crystal & space group & system & theory & result & measured \\
\hline
LuCoGaGe & Cmcm & - & r²SCAN & E$_{form}$ -0.46 eV/atom & - \\
AgCoF$_6$ & P$\bar{1}$ & - & r2SCAN+rVV10 & net magnetization 0.00 Bohr magnetons per atom & - \\
beta-trilithium nitride & - & - & diffusion Monte Carlo on cohesion (with LDA's fixed nodes, against r2SCAN) & DMC correction to E$_{coh}$ 0.02 eV/atom & - \\
Cs$_2$AgLaF$_6$ & Fm$\bar{3}$m & - & r²SCAN & G-modulus 10 GPa; modulus of elasticity 29 GPa & - \\
IrGe & Pnma & spin polarization neglected & r²SCAN & volume per atom 15.6 Å3/atom & IrGe (Pnma): volume = 15.37 Å³/atom (diffraction) \\
GeSiH$_6$Br$_2$ & Pc & - & r2SCAN+D4 & density ρ 2.54 g/cc & - \\
Ba$_2$CaZr$_2$O$_7$ & Cc & - & r²SCAN & net magnetization 0.00 Bohr magnetons per atom & - \\
MnScTiO$_4$ & Cmc2$_1$ & - & r2SCAN+U & computed bandgap 1.56 eV & - \\
molybdenum(III) fluoride (MoF$_3$) & R$\bar{3}$c & - & HSE & computed bandgap 4.07 eV & - \\
LiV$_3$Zn$_2$B$_4$ & Pmmm & - & r²SCAN & volume per atom 10.1 Å3/atom & - \\
scheelite-type hafnium germanate & - & - & r²SCAN & net magnetization 0.00 Bohr magnetons per atom & - \\
Mn$_3$Sb$_2$ & Ibam & - & r²SCAN & maximum local magnetic moment 4.26 Bohr magnetons; net magnetization 0.55 T; abs(P(E$_F$)) 78 %; ferromagnetic stabilization energy relative to the lowest competing magnetic order -146 meV per magnetic atom & - \\
CsLiMg$_2$Bi$_2$ & C2/m & - & HSEsol & net magnetization 0.00 Bohr magnetons per atom & - \\
KBBF (potassium beryllium fluoroborate) & - & - & an optimally tuned hybrid (PBE-based) & computed E$_g$,dir − E$_g$,fund (OT hybrid functional) 0.00 eV; tuned amount of Fock exchange in the short range 38.4 %; WF spread Ω for the orbital used to tune the hybrid 0.83 Å² & - \\
HfNBr & Pmmn & - & HSE & computed minimum direct band gap 3.23 eV & - \\
cesium tetraiodogallate (CsGaI$_4$) & P4$_2$/nmc & - & HSE & computed minimum direct band gap 2.91 eV & - \\
MgSnP$_2$ & Pna2$_1$ & - & r²SCAN & volume per atom 25.1 Å3/atom & - \\
ThCoGa & P$\bar{6}$2m & spin polarization neglected & r²SCAN & volume per atom 18.5 Å3/atom & - \\
Br6K2W & Fm-3m & - & GGA-PBE & net magnetization 0.22 Bohr magnetons per atom & - \\
FeTa4Te4 & Ibam & - & r2SCAN+rVV10 & volume per atom 26.2 Å3/atom & - \\
Cu2ZnGeTe4 & I-42m & - & HSE & computed bandgap 0.50 eV & - \\
CeZn3Al6 & P-6m2 & - & r²SCAN & net magnetization 0.09 Bohr magnetons per atom & - \\
Na$_4$CaMo$_2$S$_6$ & C2 & - & r²SCAN & density ρ 2.96 g/cc; crystal binding energy relative to isolated atoms 3.98 eV/atom & - \\
La$_2$GeBr$_2$ & P$\bar{3}$m1 & - & GGA-PBE & net magnetization 0.00 Bohr magnetons per atom & - \\